Computed values

When BiGaO3 [Pcca] (+2.4% uniaxial strain along [001]) is calculated with r2SCAN meta-GGA, the lattice parameter a is 5.421 Å, the cell length b is 5.091 Å, the c-axis length is 10.21 Å, the crystal density is 7.702 g cm⁻³, the ⟨d_NN⟩ is 1.918 Å and the smallest first-neighbour distance of gallium is 1.849 Å. As measured, BiGaO3 (Pcca) has a = 5.416, b = 5.133, c = 9.937 Å (time-of-flight neutron powder diffraction, on the paper's own axes).
We ran r2SCAN meta-GGA on Cd5ZnS4Te2 [P3m1] and found that its lattice parameter a is 4.256 Å, its c-axis length is 20.99 Å, its crystal density is 5.099 g cm⁻³ and its ⟨d_NN⟩ is 2.560 Å.
We ran r2SCAN meta-GGA on Sc4PAsBiSb [P2/m] and found that its lattice parameter a is 6.866 Å, its cell length b is 3.964 Å, its c-axis length is 7.057 Å, its crystal density is 5.633 g cm⁻³, its ⟨d_NN⟩ is 2.766 Å and its angle between the a and c axes of the conventional cell is 108.9 degrees.
We ran DFT (PBEsol) on Mg3Y2Mn [P4/mmm] and found that its lattice parameter a is 3.437 Å, its c-axis length is 11.86 Å, its crystal density is 3.623 g cm⁻³, its ⟨d_NN⟩ is 3.070 Å and its average distance between Mg and its 12 nearest neighbours is 3.218 Å.